DFT results

Neutral Inᵢ in triclinic In₂Al₅AsSb₆ (#1) (28-atom cell) was studied in GGA-PBEsol, where its maximum host-atom displacement equals 0.378 angstrom.
Within vdW-DF-C09, MnP-type tungsten monophosphide (#62) (remark: doubtful: it includes the strain energy of another functional's geometry) is found to have a formation energy per atom of -0.40 eV per atom.
Within GGA-PBE, B33 ZrNi (#63) is found to have a formation energy per atom of -0.48 eV per atom. Experiment gives ZrNi (Cmcm) a formation enthalpy of -101 kJ/mol, or -0.5234 eV/atom (298 K, direct synthesis calorimetry).
Within HSE06@PBE, the orthorhombic AlGa₂PAs₂ (100) surface (#44) (8.0 Å film) is found to have a calculated band gap E_g of 1.84 eV.
A neutral Co vacancy in RuCo3Si4 (R3) (32-atom cell) was studied in GGA-PBEsol (remark: doubtful), where its near-Fermi-level density of states (DOS, window half-width ≈ 0.4 eV) equals 0.464 states/eV per atom and its electron spin polarization in an energy window around E_F equals -14.71 %.
Within GGA-PBEsol, monoclinic AgPS₃ (#12) is found to have a formation energy per atom of -0.18 eV per atom.
Within GGA-PBEsol, neutral Sb_As in orthorhombic InGaAsSb (#25) (32-atom cell, from the pure elements) is found to have a formation enthalpy of 0.24 eV.
trigonal ZrAsBr (#156) was studied in PET-OMAD-S+D3(BJ) (machine-learned potential), where its elastic constant C44 equals 16.13 GPa and its Hill-averaged Poisson ratio equals 0.219.
Within HSE06@PBE, MgAl2O4 spinel (Fd-3m) is found to have a calculated widest gap in the density of states around E_F of 6.845 eV and a calculated HOMO-LUMO gap of 6.845 eV.
CsErSe3S (Aem2) was studied in MACE-MPA-0 (machine-learned potential) (remark: not the ground state), where its modulus of rigidity (Hill average) equals 17.65 GPa, its VRH Young's modulus equals 45.91 GPa, its Γ-point frequency of the computational cell's topmost phonon branch equals 316.4 cm-1, its energy of mixing ΔE_mix (reference states: CsErSe₄ and CsErS₄, both in space group P4/nbm) equals 19.10 meV/atom, its Hill-averaged Poisson ratio equals 0.301 and its polycrystalline longitudinal sound velocity equals 3.367 km s⁻¹.
Cd4TeSe3 (P-43m) was studied in GGA-PBEsol, where its modulus of rigidity (Hill average) equals 14.69 GPa, its VRH Young's modulus equals 40.06 GPa, its Γ-point frequency of the computational cell's topmost phonon branch equals 177.4 cm-1, its energy of mixing ΔE_mix (reference states: CdTe and CdSe, both in space group F4̄3m) equals 10.59 meV/atom, its Hill-averaged Poisson ratio equals 0.364 and its polycrystalline longitudinal sound velocity equals 3.471 km s⁻¹.
Within PBE+D4, the wurtzite gallium monoarsenide (112̄0) surface (10.0 Å film) (remark: doubtful: it includes the strain energy of another functional's geometry) is found to have a surface formation energy of 0.78 J m⁻². As measured, GaAs (F-43m) has a surface energy of 0.76 J/m² (single crystal, (110) face, double cantilever beam).
half-Heusler MgCuSn was studied in DFT-LDA, where its calculated band gap E_g equals 0.00 eV.
Within r2SCAN meta-GGA, S substituting for N (5-fold site) in Ta4N5 (I4/m) (1 in 20) is found to have a near-Fermi-level density of states (DOS, window half-width ≈ 0.4 eV) of 0.191 states/eV per atom.
Within GGA-PBE, cubic La₄Ag₈MgIn₃ (#221) is found to have a bulk modulus of 62 GPa.
A sheet of InGaSe2 was studied in TPSS, where its conduction band minimum below the vacuum level equals 4.29 eV.
monoclinic Hf₂ZrSnS₈ (#12) was studied in GGA-PBE, where its formation energy per atom equals -1.22 eV per atom.
The (110) surface of BeCoNiGe (F-43m) (3.9 Å film) was studied in GGA-PBEsol, where its average nearest-neighbour interatomic distance equals 2.267 angstrom, its z_max − z_min of the slab's atomic positions equals 2.367 angstrom and its minimum distance between any two atoms equals 2.224 angstrom.
Within HSE06@PBE, the alpha-germanium(II) telluride (112̄0) surface (#160) (12.5 Å film) is found to have a calculated E_g^dir of 1.022 eV.
Within PET-OMat-S (machine-learned potential), trigonal HfSi₃C₄ (#156) is found to have an average volume per atom of 11.9 Å³/atom.
monoclinic Bi₃SbTe₆ (#6) was studied in HSE06@PBE, where its calculated band gap E_g equals 0.44 eV.
tetragonal ordered MgSe₀.₂₅Te₀.₇₅ (#115) was studied in r2SCAN meta-GGA, where its lattice parameter a equals 4.486 angstrom and its unit-cell parameter c equals 12.59 angstrom.
Neutral Hf_Al in rhombohedral Hf₂AuAl₃ (#166) (24-atom cell, from the pure elements) was studied in DFT-LDA, where its formation enthalpy equals 1.24 eV.
Within revPBE+D3(BJ), a (010) surface slab of strontium dichloride (SrCl₂) (about 13 Å thick, with I for the outermost Cl) is found to have a conduction band minimum below the vacuum level of 2.44 eV.